Simulation summary

In experiments on WS2 (R3m), the ionisation energy is 5.74 eV (film, 1 layer). Within vdW-DF-cx, an atomically thin sheet of 3R-WS2 (number of layers: 3) (remark: doubtful) is found to have an ionization potential of 5.21 eV.
Within DFT (PBE), the (001) surface of PdSeS [P21/c] (11.6 Å film) (remark: doubtful: it includes the strain energy of another functional's geometry) is found to have a surface energy per unit area of 0.44 J m-2.
fcc Ir [No. 225] was studied in optB88-vdW, where its D(E) averaged from about 0.2 eV below to about 0.2 eV above E_F equals 0.939 states/eV per atom and its mean Fermi velocity ⟨v_F⟩ equals 7.739 10⁵ m/s.
A (010) slab of Sn2CuPt [No. 58] (14.1 Å thick) was studied in DFT-LDA, where its D(E) averaged from about 0.2 eV below to about 0.2 eV above E_F equals 0.503 states/eV per atom.